First-principles data

According to HSE06@PBE, a thin (110)-oriented layer of GaSb (gallium antimonide) (≈13 Å thick, Sb → As substitution at the outermost Sb sites) has a computed smallest direct gap of 0.806 eV.

When bulk NaCl (Fm-3m) is measured, the band gap is 8.5 eV. At the HSEsol level, the (110) surface of rock-salt NaCl (Fm-3m) (21.8 Å film) shows a computed smallest direct gap of 5.692 eV.

When HfO2 (P21/c) is measured, the smallest direct gap is 5.61 eV (monoclinic, powder, 300 K, diffuse reflectance). At the HSE06@PBE level, monoclinic hafnium oxide (No. 14) shows a computed smallest direct gap of 5.949 eV.

At the HSE06@PBE level, rhombohedral GaInS2 (No. 160) shows a computed smallest direct gap of 1.641 eV.